AuSbTe<sub>2</sub> [#160] / GGA-PBEsol / volume: 26 Å³ per atom
marshite (copper(I) iodide), biaxially strained by -0.75% in the (111) plane / GGA-PBEsol / volume: 26 Å³ per atom; vs observed: unstrained CuI (F-43m): volume = 29.08 Å³/atom (diffraction)
CaMg<sub>14</sub>Ta [#187] / LDA / volume: 22 Å³ per atom
W<sub>4</sub>Cr [#166], biaxially strained by -3% in the (11-20) plane / PET-OMat-S (machine-learned potential) / volume: 15 Å³ per atom